First-principles data

r²SCAN gives trigonal MgCdHg4Te6 (space group P3m1) (+1.5% equibiaxial strain in (0001)) a volume per atom of 35.8 A^3/atom. r²SCAN gives monoclinic Rb3BAs2 (space group C2/c) a volume per atom of 34.9 A^3/atom. As measured, Rb3BAs2 (C2/c) has a volume of 34.62 Å³/atom (diffraction).